Simulation summary

cubic PbTiO3 (Pm-3m) by MACE-MPA-0+D3(BJ) (machine-learned potential) → lowest zone-center optical phonon frequency (negative if imaginary) -155.0 1/cm
HfZr3O8 (P1), -3% uniaxial strain along [001] by DFT (PBE) → theoretical VBM–CBM gap 3.74 eV
La2In intermetallic (P63/mmc) by rSCAN → density of states within about 0.2 eV of the Fermi energy 1.382 states/eV per atom
Sn3Si7C2 (P3m1), at 2 GPa by DFT (PBEsol) → V/N 20.4 Å3/atom
ordered AlP0.5As0.5 (R3m), (0001) biaxial strain, ε∥ = +3.6%, ε⊥ = 0 by GW (G0W0 from PBE) → theoretical VBM–CBM gap 2.07 eV
lithium aluminum hydride (P-43m) by DFT (PBE) → theoretical direct gap Eg,dir 5.306 eV
ordered KSnP0.5Sb0.5 (P3m1) by DFT (PBEsol) → theoretical direct gap Eg,dir 0.219 eV
ZnSnSeTe (P3m1) by HSE06 hybrid DFT → theoretical VBM–CBM gap 0.92 eV
Hf5TaN6 (P2/m) by vdW-DF-cx → density of states within about 0.4 eV of the Fermi energy 0.303 states/eV per atom
Pd6AlBi intermetallic (P4/mmm), [001] axis strained uniaxially by -1% by DFT (PBEsol) → a-axis lattice constant 3.982 angstrom, unit-cell parameter c 7.807 angstrom, theoretical density 11.73 g/cm3, average distance from each atom to its closest neighbor 2.728 angstrom, shortest Bi–neighbor distance in the first coordination shell 2.816 angstrom, largest Bi–ligand distance in the first coordination shell 2.879 angstrom
SrHfSi3O9 (P-6c2) by DFT (PBEsol) → direction-averaged hole mass mh (harmonic mean) 2.827 m0
ordered CdS0.75Se0.25 (Pmm2), ε_biax = -0.8% in the (001) plane by DFT (PBE) → lowest zone-center optical phonon frequency (negative if imaginary) 40.62 1/cm
BiSbTe3, sheet by HSE06 hybrid DFT → ionization potential (IP) 5.52 eV
Pt3P2Se2 (I213) by MACE-MPA-0 (machine-learned potential) → lowest zone-center optical phonon frequency (negative if imaginary) 46.02 1/cm
Pb2SbBr (P3m1), (0001) biaxial strain, ε∥ = +1.5%, ε⊥ = 0 by GLLB-SC → electron effective mass 0.38 m0
FeNi intermetallic (R-3m) by PET-OMat-S (machine-learned potential) → V/N 11.2 Å3/atom [experiment: FeNi (P4/mmm): volume 11.49 Å³/atom (diffraction)]
Sn2Si7C (P1) by DFT (PBEsol) (remark: doubtful: it relaxed to a cell whose proportions differ from the given one's by over 8%) → ΔHf 0.23 eV per atom
Ge2SiN4 (R3m), ε_biax = -1.5% in the (0001) plane by PBE+D3 → electron effective mass 0.36 m0
ordered In0.4Ga0.6P (R3m) by DFT (PBEsol) → lowest zone-center optical phonon frequency (negative if imaginary) 42.97 1/cm
cubic gallium antimonide by DFT (PBEsol) → V/N 28.6 Å3/atom
ThAu2 intermetallic (P6/mmm), at 3 GPa by WC → density of states within about 0.2 eV of the Fermi energy 0.608 states/eV per atom
ordered Ge0.75Si0.25 (P3m1) by MACE-MPA-0 (machine-learned potential) → V/N 22.7 Å3/atom
aluminum niobate (P-4m2), at 10 GPa by optB86b-vdW (remark: doubtful) → electron effective mass 0.73 m0
cesium rubidium zirconium fluoride CsRbZrF6 (P-3m1), P-3m1 chemical order, 100% hetero-pairs by DFT (PBEsol) → theoretical density 4.277 g/cm3, average distance from each atom to its closest neighbor 2.228 angstrom, a-axis lattice constant 6.236 angstrom, unit-cell parameter c 9.768 angstrom
Sr3SO6 (Cmcm), at 2 GPa by rSCAN → electron effective mass 0.55 m0
MnCoPt3Pd3 intermetallic (P-4m2), [001] axis strained uniaxially by -3.6% by WC → total magnetic moment per atom 0.95 μB/atom
MgSnSe2 (P4mm) by rev-vdW-DF2 (remark: without LO-TO splitting) → highest phonon wavenumber at q = 0 (without LO–TO splitting) 282 1/cm
FeB-type titanium monoboride, +2.25% [001]/[010] shear strain by DFT (PBEsol) → density of states within about 0.2 eV of the Fermi energy 0.500 states/eV per atom, E(ε) − E(0) 3.369 meV/atom, shear stress τ 4.614 GPa
zirconium silicate (I41md) by SevenNet-0+D3(BJ) (machine-learned potential) → ΔHf -2.91 eV per atom [experiment: ZrSiO4 (zircon, I41/amd): formation enthalpy -3.4959 eV/atom (298 K)]
Ge3N4 (I-43d) by DFT-LDA → V/N 11.2 Å3/atom
selenium disulfide (C2) by GW (G0W0 from PBE) → theoretical VBM–CBM gap 2.17 eV
ferroelectric orthorhombic zirconia, (001) biaxial strain, ε∥ = +2%, ε⊥ = 0 by DFT (PBEsol) (remark: doubtful) → electron effective mass 2.04 m0